{"formula": "CaC2", "sg": "I4/mmm", "case": "at 5 GPa", "xc": "HSE06@PBE", "theoretical band gap [eV]": 2.10}
{"formula": "A15 Mo3Ge", "sg": "Pm-3n", "xc": "DFT-PBEsol", "formation energy [eV/atom]": -0.20, "experimental value": "formation enthalpy = -21 kJ/mol"}
{"formula": "AlIn", "sg": "P4/mmm", "xc": "DFT-r2SCAN", "volume [Å³/atom]": 21.3}
{"formula": "B1 LiCl", "xc": "DFT-r2SCAN", "electron effective mass [m_e]": 0.47}
{"formula": "rock salt PbSe", "sg": "Fm-3m", "xc": "DFT-PBEsol", "lattice constant a [Å]": 6.098, "density [g/cm³]": 8.384, "mean distance to the nearest neighbour [Å]": 3.049, "experimental value": "a = 6.14 Å (powder, X-ray diffraction), density = 8.15 g/cm³ (cubic)"}
{"formula": "Y2LuB6", "sg": "R-3m", "xc": "DFT-PBEsol", "density [g/cm³]": 6.682, "mean distance to the nearest neighbour [Å]": 2.125, "lattice constant a [Å]": 5.640, "lattice constant c [Å]": 11.30, "mean distance from Y to its 12 nearest neighbours [Å]": 2.664, "mean distance from Lu to its 12 nearest neighbours [Å]": 2.657}
{"formula": "WSiC2", "sg": "P3m1", "xc": "DFT-r2SCAN", "lattice constant a [Å]": 3.102, "lattice constant c [Å]": 5.585, "density [g/cm³]": 8.420, "mean distance to the nearest neighbour [Å]": 1.933}
{"formula": "fluorite-type LaH2", "xc": "DFT-r2SCAN", "resistivity at 300 K [μΩ cm]": 21.6, "experimental value": "resistivity = 30 μΩ cm (295 K)"}